NiFeSe4 (P21/c) was studied in r²SCAN+rVV10, where its heat of formation equals -0.34 eV/atom. Within the learned potential PET-MAD, at its own relaxed structure and not DFT's, Nb3Si2O8 (R3m) is found to have a volume from machine-learning force field relaxation without DFT refinement of 11.02 Å³/atom, a formation energy from geometry optimization with a machine learning interatomic potential alone of -2.610 eV/atom and an energy above the convex hull after relaxation with a machine-learned potential alone of 109 meV per atom. Fe3CrO6 (R32) was studied in r²SCAN+U (remark: the magnetic order is undecided), where its magnetic moment per atom equals 0.40 Bohr magnetons per atom. Within r²SCAN+U, BeCo2O4 (Pnma) is found to have a magnetic moment per atom of 0.00 Bohr magnetons per atom. rock-salt TiN (Fm-3m) was studied in DFT-r2SCAN, where its magnetic moment per atom equals 0.00 Bohr magnetons per atom. Within r²SCAN+rVV10, Na2Fe2Cl9 (P-1) is found to have a maximum magnetic moment on an individual atom of 3.74 μB, a magnetization of 0.00 T and a min(E_non-FM) − E_FM of -3 meV per magnetic atom. Within r²SCAN+rVV10, LuHfO2N (Pnma) is found to have a volumetric mass density of 11.67 g/cm3 and a cohesive energy (E_coh) of 7.47 eV/atom. Th3Pt2Cl2 (P-3m1) was studied in r²SCAN+rVV10, where its heat of formation equals -1.49 eV/atom. MoO3 (Cm) was studied in r²SCAN+rVV10, where its volumetric mass density equals 4.30 g/cm3, its energy relative to competing phases equals 66 meV per atom, its cohesive energy (E_coh) equals 5.67 eV/atom and its DOS at E_F equals 0.04 per eV per atom. Experiment gives MoO3 (Pnma) a density of 4.69 g/cm³ (298 K). Experiment gives MoO3 (orthorhombic, Pnma) a cohesive energy of 2136 kJ/mol (atomization energy at 0 K). Within DFT-r2SCAN, SrCaPb (Pnma) is found to have a heat of formation of -0.76 eV/atom. V3Rh (Pm-3n) was studied in DFT-PBE, where its rigidity modulus equals 106 GPa and its modulus of elasticity equals 274 GPa. Rb2CoPdF6 (Fm-3m) was studied in r²SCAN+U, where its calculated band gap E_g equals 1.62 eV. AlTaN2 (P63/mmc) was studied in DFT-r2SCAN, where its magnetic moment per atom equals 0.00 Bohr magnetons per atom. Sr2RhTaO6 (I4/m) was studied in DFT-r2SCAN, where its volumetric mass density equals 7.37 g/cm3, its energy relative to competing phases equals -40 meV per atom and its cohesive energy (E_coh) equals 6.15 eV/atom. Zr2CuZn3 (P6/mmm) was studied in DFT-r2SCAN, where its heat of formation equals -0.28 eV/atom. Sc2Be15Al2 (R-3m) was studied in DFT-PBE, where its volume equals 10.3 Å³/atom. Li4SnS3 (R-3m) was studied in DFT-r2SCAN, where its volume equals 18.0 Å³/atom. Sr2FeN2 (C2/m) was studied in DFT-r2SCAN, where its magnetic moment per atom equals 0.00 Bohr magnetons per atom. Within DFT-r2SCAN, thortveitite-type Cd2As2O7 (C2/m) is found to have a volume of 13.8 Å³/atom. As measured, Cd2As2O7 (C2/m) has a volume of 13.55 Å³/atom (293 K, diffraction). Within DFT-r2SCAN, RhPt7B (I4mm) is found to have a calculated band gap E_g of 0.00 eV. Within DFT-r2SCAN, PaNiSi (I41md) is found to have a volume of 17.6 Å³/atom. Within DFT-r2SCAN, Cs3Nb4S8 (P-6) is found to have a heat of formation of -1.39 eV/atom. NaGdHgO3 (P21/m) was studied in DFT-r2SCAN, where its maximum magnetic moment on an individual atom equals 6.83 μB, its magnetization equals 0.00 T and its min(E_non-FM) − E_FM equals -3 meV per magnetic atom. ErRhZn (Pnma) was studied in DFT-r2SCAN (remark: 4f moments left out), where its magnetic moment per atom equals 0.00 Bohr magnetons per atom. Within DFT-r2SCAN, Pd2GaSi (P63/mmc) is found to have a heat of formation of -0.44 eV/atom. Within DFT-r2SCAN, PdUO4 (P21/c) (no spin) is found to have a calculated band gap E_g of 1.15 eV. Within DFT-r2SCAN, Pt2CoGa (I4/mmm) is found to have a bulk modulus of 213 GPa. Within r²SCAN+rVV10, AgSn3SbTe5 (P3m1) is found to have a magnetic moment per atom of 0.00 Bohr magnetons per atom. Within DFT-HSE06, NaLiO (P4/nmm) is found to have a calculated min. direct gap of 5.18 eV. a (311)-oriented ScOs2Sb surface (Fm-3m) was studied in r²SCAN+rVV10, where its surface energy per unit area equals 2.56 J/m². Within DFT-r2SCAN, EuIrSb (I41md) is found to have a heat of formation of -0.73 eV/atom. AgGaSnSe4 (I-4) was studied in r²SCAN+rVV10, where its volume equals 26.7 Å³/atom.